DFT results

[PBEsol] CuAl2-type Ta2Ni, Ni-site Co, site fraction 1/8: energy of substitution = -0.07 eV
[PBEsol] TiTaAl4(010) (Amm2), slab thickness = 3.9 Å: surface energy γ = 2.00 J/m^2
[LDA] Al2AsSb(010) (Cm), slab thickness = 10.6 Å (remark: doubtful: it includes the strain energy of another functional's geometry): surface energy γ = 0.69 J/m^2
[LDA] GeSiO4 (P2_1): computed VBM–CBM gap = 4.39 eV
[PBE+D3(BJ)] Al3PSb2 (Cm), Al-site Sn (next to 2 P and 2 Sb), site fraction 1/15 (remark: doubtful: it includes the strain energy of another functional's geometry): energy of substitution = 1.07 eV
[r2SCAN] BaSnF6 (R-3), (11-20) surface, 11.4 Å film: ionisation energy = 9.72 eV
[r2SCAN] SiGe3 (P-4m2): maximum zone-centre phonon frequency ω_max of the modelled cell = 404.9 1/cm, mixing energy relative to Si and Ge in the Fd-3m structure = 13.19 meV atom⁻¹
[PBE] InScNBi(11-20) (P3m1), slab thickness = 3.6 Å (remark: doubtful: the cells may differ in a second way, such as a distortion that only some of them made, so their differences needn't come from the stated change): work function φ = 3.79 eV
[r2SCAN] Cu3Au-type HfRh3: average volume per atom = 15.0 Å3/atom [expt.: volume = 14.96 Å³/atom (diffraction)]
[PBE] Lu2Sc3N5(010) (Immm), slab thickness = 4.6 Å: surface energy γ = 1.14 J/m^2
[LDA] CuAl5 (P2/m): average volume per atom = 14.9 Å3/atom
[r2SCAN] KNi2In9 (P6/mmm), neutral vacant In site (next to 8 In and 2 Ni), 24-atom simulation cell, with respect to the elemental phases (remark: doubtful: it includes the strain energy of another functional's geometry): E_form = 0.43 eV
[r2SCAN] GeGa2Te4 (R3m) (remark: doubtful): average DOS within approximately ±0.2 eV of the Fermi level = 0.229 states/eV per atom
[PBE] Ta2Nb3Mo (P-3m1) (remark: doubtful: it includes the strain energy of another functional's geometry): alloy formation enthalpy from the Pm-3m parent compounds TaNb and NbMo = 4.033 meV atom⁻¹
[MACE-MPA-0 (machine-learned potential)] Ga3Al2As2Sb3 (Cm): formation energy per atom = -0.24 eV per atom
[LDA] Ga5AlP5As (Pm), Ga-site Ge (site 1 of 5), site fraction 1/10: computed widest gap in the density of states around EF = 0.754 eV, computed energy gap between occupied and unoccupied states = 0.000 eV
[r²SCAN+SOC] Sn2SSe (Pmn2_1), S-site Cl, site fraction 1/8 (remark: doubtful: it includes the strain energy of another functional's geometry): energy of substitution = 0.27 eV
[PBE] Cr3S4-type FeTi2S4 (C2/m), (001) surface, 15.8 Å film: average DOS within approximately ±0.2 eV of the Fermi level = 0.682 states/eV per atom, spin polarisation near the Fermi level = -57.47 %, maximum atom-resolved spin moment = 2.683 Bohr magnetons
[PBE] W2Mo5(001) (C2/m), slab thickness = 5.2 Å: work function φ = 3.74 eV
[PBE] Hf3NbO8 (I-42m), neutral vacant O site (10-fold site), supercell of 24 atoms: average outward breathing displacement of the defect's nearest neighbours = -0.101 angstrom, largest atomic shift in the host crystal = 0.266 angstrom
[PBE] NiCuAl2(110) (P4/mmm), slab thickness = 4.1 Å: work function φ = 4.74 eV
[LDA] zinc-blende magnesium selenide, Mg-site Al, x_Al = 12.5% (remark: doubtful): total spin magnetic moment of the cell = 0.000 Bohr magnetons, maximum atom-resolved spin moment = 0.000 Bohr magnetons
[PBE] WMoSi4(100) (C2/m), slab thickness = 3.9 Å: average DOS within approximately ±0.2 eV of the Fermi level = 1.133 states/eV per atom
[PBE+D3(BJ)] β-silicon nitride(0001) (P6_3/m), slab thickness = 4.4 Å: electron affinity (EA) = 4.68 eV [expt.: Si3N4 (amorphous): electron affinity = 2.1 eV]